Simulation summary

Calculations on Sn4Se3S (Pmn2_1) with HSE06 hybrid DFT yield a calculated smallest direct gap of 0.64 eV, a calculated band-gap energy (incl. SOC) of 0.55 eV and a calculated smallest same-k valence-to-conduction gap with SOC of 0.55 eV. Experiment gives Sn4Se3S (alloy, Pnma) a band gap of 0.94 eV (300 K).